Computed values

Ti2Pt2GeSi(11-20) surface (R3m, #160), 4.2 Å thick film
functional: DFT (LDA)
work function: 4.24 eV

ordered Ga0.5Al0.5N(11-20) surface (P3m1, #156), 4.7 Å thick film
functional: DFT-PBEsol
mean distance to the nearest neighbour: 1.844 Å
distance between the film's outermost nuclei: 3.244 Å
shortest distance between two atoms: 1.802 Å

SiC (silicon carbide) (C2/m, #12), B_{Si} (3-fold site), on 1 of 36 sublattice sites
functional: DFT-PBEsol
calculated gap between filled and empty levels: 0.000 eV

Cs4Hg2Te3S (Pm)
functional: PET-MAD-S 1.6 (machine-learned potential)
bulk modulus: 12 GPa

In2O3 (P3121)
functional: AM05
volume: 12.5 Å³/atom
experiment: In2O3 (R-3c): volume 12.61 Å³/atom (diffraction)

WTe2 (tungsten ditelluride), isolated sheet
functional: DFT-HSE06
ionization energy: 5.03 eV

SnGeO4 (Cmmm), (100) surface, 9.8 Å film
functional: DFT-PBE
mean distance to the nearest neighbour: 1.929 Å
distance between the film's outermost nuclei: 9.240 Å
shortest distance between two atoms: 1.833 Å

Ti3W3Al2C4 (P-3m1, #164), neutral V_{Ti} (6-fold site), calculated in a cell of 48 atoms
functional: DFT-PBE
mean outward shift of the defect site's first shell of neighbours: 0.019 Å
largest shift of a host atom: 0.052 Å

InAl2As3 (I-4m2, #119)
functional: GFN1-xTB (tight binding)
remark: doubtful: it relaxed to a cell whose proportions differ from the given one's by over 8%
volume: 23.0 Å³/atom

ordered WGe0.4Si1.6 (C2/m, #12)
functional: optB88-vdW
density of states within about 0.4 eV of the Fermi level: 0.167 states/eV per atom

B2 CoFe(110) surface, 8.0 Å thick film
functional: WC
density of states within about 0.2 eV of the Fermi level: 0.683 states/eV per atom
spin polarisation near the Fermi level: -54.50 %
largest spin moment on one atom: 2.928 μB

tetragonal CuMnAs
functional: DFT-PBE
density of states within about 0.4 eV of the Fermi level: 0.378 states/eV per atom
largest spin moment on one atom: 3.407 μB
experiment: CuMnAs (tetragonal Cu2Sb type, P4/nmm): ordered moment 3.6 μB (film, for Mn, 300 K, neutron diffraction)

MnSeO3 (Pnma), (100) surface, 9.0 Å film
functional: DFT (LDA)
remark: not the ground state
net moment: 1.00 μB/atom

InGaPAs (R3m, #160), neutral As_{In}, 28-atom supercell, elemental reference states
functional: SevenNet-0 (machine-learned potential)
defect formation energy: 0.93 eV

Al6As3SbP2 (Cm), (010) surface, 18.1 Å film
functional: MS2
ionization energy: 5.36 eV

InGaAlAs3 (Cm), Mg substituting for Ga (site 2 of 2), 1 in 6
functional: revPBE+D3(BJ)
remark: doubtful: it includes the strain energy of another functional's geometry
substitution energy: 0.42 eV